Calculated properties

tetragonal CrRu5Si4 in #123 / GGA-PBEsol (remark: not the ground state) / volume: 12.4 Å³/atom
monoclinic GaAl3N3Sb in #8 / MACE-MPA-0 (machine-learned potential) (remark: doubtful: it relaxed to a cell whose proportions differ from the given one's by over 8%) / volume: 16.6 Å³/atom
KLaHf2O6 in Amm2 / GGA-PBEsol / volume: 13.6 Å³/atom
tetragonal TaRh2Al in #123, ε_[110] = -1%, uniaxial / PET-MAD-S 1.6 (machine-learned potential) / volume: 14.5 Å³/atom
hexagonal HfPo in #194 / r2SCAN+SOC / volume: 25.3 Å³/atom; vs lab value: volume = 23.95 Å³/atom (diffraction)
trigonal PdWS2Se2 in #164 / rev-vdW-DF2 / volume: 19.4 Å³/atom
triclinic Sn3Ge3SeS3Te2 in #1, ordered P1 structure with 50% unlike-atom pairs / GGA-PBEsol / volume: 24.3 Å³/atom
Cd4ZnS4Se in R3m / Stillinger-Weber (force field) / volume: 24.4 Å³/atom
orthorhombic Zr2NbReS8 in #44 / r2SCAN+D3(BJ) / volume: 20.3 Å³/atom
triclinic C14H16Cl2N2O6 in #2, under 1.5 GPa pressure / r2SCAN+D3(BJ) / volume: 8.6 Å³/atom; vs lab value: C14H16Cl2N2O6 (P-1) at ambient pressure: volume = 9.91 Å³/atom (180 K, diffraction)
double perovskite La2FeCoO6 in #148, ε_[0001] = -1.5%, uniaxial / GGA-PBEsol / volume: 11.1 Å³/atom
tetragonal yttrium disilicide / HISS / volume: 18.9 Å³/atom; vs lab value: YSi2 (P6/mmm): volume = 17.71 Å³/atom (diffraction)
trigonal FrKNaSb in #164 / PET-MAD-S 1.6 (machine-learned potential) / volume: 43.9 Å³/atom
rhombohedral LuBiO2 in #166, ε_[0001] = +0.75%, uniaxial / r²SCAN / volume: 17.7 Å³/atom
tetragonal BaCrS2 in #129, (001) plane strained biaxially by +3% / TM / volume: 24.7 Å³/atom
Cr3Ni in Cmmm / HSE / volume: 10.9 Å³/atom
B4NP2As in Pmm2 / r²SCAN / volume: 10.6 Å³/atom
tetragonal MnNi6Ga in #123, ε_[001] = -0.8%, uniaxial / LAK (remark: doubtful) / volume: 11.8 Å³/atom
triclinic Mg3Zn3S5Se in #1 / GGA-PBEsol / volume: 21.4 Å³/atom
rhombohedral KNCO in #160 / GGA-PBEsol / volume: 19.7 Å³/atom
tetragonal Pd4Si in #129 / MACE-MPA-0 (machine-learned potential) / volume: 15.5 Å³/atom
TaMoNiAl in F-43m / SevenNet-0 (machine-learned potential) / volume: 14.9 Å³/atom
cubic Ti2MoCo in #225 / EAM (force field) / volume: 15.7 Å³/atom
orthorhombic Ga2GeO5 in #63 / r²SCAN / volume: 10.8 Å³/atom
tetragonal Sc3Ir2Zn in #123 / DFT-LDA / volume: 16.2 Å³/atom
trigonal AlSiO3 in #162, ε_[1-100] = -1%, uniaxial / GGA-PBEsol / volume: 10.8 Å³/atom
chalcopyrite CdGeAs2 in I-42d, at 2 GPa / GGA-PBEsol / volume: 24.3 Å³/atom
L12 PdCu3, ε_[110] = -1.5%, uniaxial / PET-OMat-S (machine-learned potential) / volume: 12.7 Å³/atom; vs lab value: unstrained PdCu3 (Pm-3m): volume = 12.56 Å³/atom (diffraction)
trigonal SnPb2STe2 in #164 / GGA-PBEsol / volume: 29.9 Å³/atom
orthorhombic Ta2Au in #69 / vdW-DF-cx / volume: 17.3 Å³/atom
rhombohedral As2SSe2 in #166, under 4 GPa pressure / rev-vdW-DF2 / volume: 20.7 Å³/atom
Pd2Pt2Al in I4/mmm, +3% uniaxial strain along [100] / MACE-MPA-0 (machine-learned potential) / volume: 15.1 Å³/atom